First-principles data

Ba2Pd (I41/amd) by DFT (PBEsol) => total magnetic moment per atom 0.00 μ_B/atom
(101)-oriented Ba8 Hf1 O24 Ti7 surface (I4mm, #107) by DFT (r2SCAN) => surface energy per unit area 1.30 J m-2
C3 Mg1 N10 Si4 (P2, #3) by PBE0 => volume per atom 13.4 Å³/atom
potassium silver trifluoride (Pnma, #62) by hybrid DFT (HSE06) => HSE06 maximum zone-center phonon frequency without the non-analytical term correction 446 cm^-1; vs measured: highest zone-centre phonon 464 cm⁻¹ (powder, 123 K, Raman)
TiOBr2 (Imm2) by HSE06+D3 => volume per atom 21.3 Å³/atom
Be4 Ge1 Te5 (P3m1, #156), temperature: 300 by Boltzmann equation in r2SCAN+rVV10 => r2SCAN BTE lattice thermal conductivity at 300 K, averaged over x, y and z 11.57 W/(m·K), lowest directional κL at 300 K (r2SCAN+vdW) 2.51 W/(m·K), κ_lat anisotropy (most conductive over least conductive direction) at T = 300 K in r2SCAN with a dispersion correction 6.4, r2SCAN BTE coherent share of κ_lat at 300 K 0.77 %
As1 Cd1 Ga1 S1 (R3m, #160) by r2SCAN+rVV10 => total magnetic moment per atom 0.00 μ_B/atom
Ag2 Ge1 Te4 Zn1 (I-4, #82) by r2SCAN+rVV10 => shear modulus of elasticity 16 GPa, Young's modulus of elasticity 44 GPa
B1 C1 Ga1 Mg1 O6 (R3, #146) by r2SCAN+rVV10 => ΔEf -2.30 eV per atom
Be2 C1 Ga1 Ta3 (F-43m, #216) by DFT (r2SCAN) => volume per atom 13.2 Å³/atom
Li2BeSnTe4 (Pm), (111) surface by r2SCAN+rVV10 (remark: perhaps lowered by a distortion) => surface energy per unit area 0.38 J m-2
Ga4 In3 (Pbcm, #57) by r2SCAN, for the best-conducting or the mean polarisation => Epl of the lowest plasmon mode (best-conducting or average polarization) 12.33 eV
hexagonal magnesium diboride by DFT (r2SCAN) => r2SCAN Fermi-surface spread of the superconducting gap Δk, including any spin-orbit correction 181 %, clean-limit λL (r2SCAN, SOC-corrected where applicable) 36 nm, intrinsic coherence length ξ0 (r²SCAN, SOC-corrected where applicable) 49 nm, electron–phonon coupling constant times mean square phonon energy (r2SCAN, including any spin–orbit correction) 2929 meV², ω_log (r2SCAN, with any SOC correction) 61.4 meV
K2 S2 Te1 (Cmc21, #36), wavelength: 10600 by at 10600 nm, r2SCAN carried to HSE06's gap by Miller's rule => maximum phase-matched effective nonlinear coefficient at 10600 nm 113.92 pm/V, d_eff²/n³ for phase-matched SHG at 10600 nm 950.35 pm²/V², d_powder(10600 nm) 129.86 pm/V, largest second-harmonic d coefficient for all-parallel polarisations at a fundamental wavelength of 10600 nm 214.4 pm/V
2H-gallium(III) antimonide by r2SCAN+rVV10 => total magnetic moment per atom 0.00 μ_B/atom
Pa3Tc2RhSn3 (P-62m) by DFT (r2SCAN) => D_calc 11.80 g/cm³, energy above the convex hull of competing phases 14 meV per atom, cohesive energy 5.72 eV per atom, DOS at EF 0.57 per eV per atom
Al1 S3 Si1 (Cmc21, #36) by optB88-vdW => D_calc 2.56 g/cm³, energy above the convex hull of competing phases 32 meV per atom
Ca1 Co2 Ni1 O6 (C2/m, #12) by DFT (r2SCAN) => r2SCAN-calculated ε_inf 7.39
Ir1 Rh3 Sc4 (P4/mmm, #123) by DFT (r2SCAN) => D_calc 8.54 g/cm³, energy above the convex hull of competing phases 1 meV per atom, cohesive energy 6.04 eV per atom, DOS at EF 0.25 per eV per atom
Mg1 S2 V1 (P4/mmm, #123) by r2SCAN+rVV10 => shear modulus of elasticity 62 GPa, Young's modulus of elasticity 151 GPa
Rh4 Sb1 Sc3 Te3 Ti1 (P-43m, #215) by DFT (r2SCAN) => volume per atom 20.2 Å³/atom
Br1 Ga1 Se1 (Pnnm, #58) by HSE06+D3 => theoretical smallest direct gap 3.22 eV, theoretical Eg^SOC 3.11 eV, D_calc 4.74 g/cm³, energy above the convex hull of competing phases 9 meV per atom; vs measured: Br1 Ga1 Se1 (phase not stated): density 3.96 g/cm³
O6 Rb1 Sb1 Te1 (Imma, #74) by DFT (r2SCAN) => ΔEf -1.52 eV per atom
Gd4 O12 Ti3 (P-1, #2) by DFT (r2SCAN) (remark: the magnetic order is undecided) => largest atom-resolved magnetic moment 6.87 Bohr magnetons, saturation magnetisation μ_0M_s 0.00 T, magnetic energy difference ΔE = E_other − EFM (lowest-energy other order) -1 meV per magnetic atom